Calculated properties

| Formula | Symmetry | System | experiment | Theory | Remark | Result |
|---|---|---|---|---|---|---|
| GaAl2NP2 | Imm2 | - | - | DFT (PBE) | - | electron effective mass m* 0.16 m₀ |
| ordered YAlGe0.5Si0.5 | Amm2 | - | - | DFT (PBEsol) | - | lattice constant a 5.692 Å; lattice constant b 4.008 Å; unit-cell parameter c 10.26 Å; calculated density 4.719 g/cm^3; average nearest-neighbor distance 2.742 Å; shortest Ge–X distance (X in the first shell) 2.697 Å |
| Nb2Zr2N3 | I4/mmm | ε_[110] = +2.4%, uniaxial | - | AM05 | - | N(E) within ~0.2 eV of E_F 0.460 states/eV per atom; strain energy per atom 7.120 meV per atom; uniaxial tensile stress (negative in compression) 7.561 GPa |
| pyrochlore cadmium pyrotantalate | - | +1.5% biaxial strain parallel to (110) | - | SevenNet-l3i5 (machine-learned potential) | - | strain energy per atom 5.234 meV per atom; average of the two in-plane principal stresses (tension taken as positive) 4.184 GPa |
| Cs2CuBiF6 | P4/mmm | - | - | DFT (PBE) | - | E_form -2.4 eV per atom |
| ordered Ga0.25Al0.75As0.75Sb0.25 | Ima2 | - | - | LAK | - | E_form -0.4 eV per atom |
| Ge3C | R3m | at 12 GPa | - | GFN1-xTB (tight binding) | - | computed band gap E_g 0.0 eV |
| ordered Ga1.5Al0.5O3 | R3 | +3% biaxial strain parallel to (0001) | - | DFT (LDA) | - | electron effective mass m* 0.23 m₀ |
| EuCoAl | Pnma | - | - | PBE+U | - | largest atomic spin magnetic moment 6.740 μB |
| Al4AsSb3 | Cm | -1.5% biaxial strain in the (010) plane | - | DFT (PBE) | - | direction-averaged hole mass m_h (harmonic mean) 0.191 m₀; strain energy per atom 4.589 meV per atom; average of the two in-plane principal stresses (tension taken as positive) -1.734 GPa |
| Ge13C3 | Cm | - | - | GFN1-xTB (tight binding) | doubtful: it relaxed to a cell whose proportions differ from the given one's by over 8% | bulk elastic modulus 81 GPa |
| Zn3S2Te | P3m1 | - | - | PET-OMAD-S (machine-learned potential) | - | E_form -0.6 eV per atom |
| InVNAs | P3m1 | - | - | DFT (PBE) | - | volume per atom 19 Å³ per atom |
| vacancy-ordered double perovskite cesium hexachlorostannate | Fm-3m | - | optical gap = 4.66 eV (diffuse reflectance) | r²SCANh | - | computed band gap E_g 4.0 eV |
| SnGeSi | C2/m | +0.5% biaxial strain parallel to (001) | - | PBEsol+SOC | - | N(E) within ~0.2 eV of E_F 0.087 states/eV per atom |
| B2 MgAu | - | - | volume = 17.48 Å³/atom (diffraction) | AM05 | - | volume per atom 17 Å³ per atom |
| ordered Mg0.5Zn0.5Se | Cm | [001] axis strained by +2.4%, remaining dimensions unchanged | - | HSE06@PBE | - | computed lowest direct bandgap 2.701 eV |
| SnPbSi2Ge4 | Fmm2 | -4.5% biaxial strain parallel to (001) | - | PET-MAD-S 1.6 (machine-learned potential) | - | volume per atom 25 Å³ per atom |
| calcite-type gallium borate | - | -2.4% biaxial strain parallel to (0001) | - | PET-MAD-S 1.6 (machine-learned potential) | - | strain energy per atom 16.84 meV per atom; average of the two in-plane principal stresses (tension taken as positive) -13.53 GPa |
| MnCo3P4O16 | Pm | - | - | PBE+U | - | largest atomic spin magnetic moment 3.860 μB |
| tungsten disulfide (WS2) | - | isolated sheet | - | MACE-MPA-0 (machine-learned potential) | without LO-TO splitting | highest-frequency Γ mode without LO–TO splitting 421 cm-1 |
| ordered Sb2S1.5Se1.5 | P21/m | -0.5% biaxial strain parallel to (001) | - | PBE+D3(BJ) | - | volume per atom 25 Å³ per atom |
| HfNbN2 | P-6m2 | - | - | DFT (PBE) | - | lattice constant a 3.050 Å; unit-cell parameter c 5.560 Å; calculated density 11.10 g/cm^3; average nearest-neighbor distance 2.229 Å |
| K3Cl2Br | P-6m2 | - | - | revPBE+D3(BJ) | - | computed lowest direct bandgap 4.578 eV |
| ScNiSb | F-43m | on the lattice of HoNiSb | - | DFT (PBEsol) | - | magnetic moment per atom 0.0 μ_B/atom |
| ordered Hg0.5Zn0.5S | R3m | under 2 GPa | - | Stillinger-Weber (force field) | - | lowest q = 0 optical phonon frequency ν_opt (minus sign if imaginary) 81.04 cm-1 |
| MgZn5O6 | P3m1 | +1% biaxial strain parallel to (0001) | - | DFT (PBEsol) | - | computed lowest direct bandgap 0.940 eV |
| BaSrNb2O6 | P4/mmm | +2.25% shear strain between [110] and [001] | - | SevenNet-l3i5 (machine-learned potential) | - | strain energy per atom 1.199 meV per atom; τ_shear 1.218 GPa |
| Ir4GeSi | R-3m | - | - | DFT (PBEsol) | - | E_form -0.2 eV per atom |
| BaMnIrAs2 | I-4m2 | - | - | vdW-DF-C09 | - | magnetic moment per atom 0.5 μ_B/atom |
| WSSe | - | sheet | - | DFT (PBEsol) | doubtful | electron effective mass m* 0.38 m₀ |
| Ni4GeSi | Pmmn | +0.8% uniaxial strain along [010] | - | DFT (PBE) | - | computed band gap E_g 0.0 eV |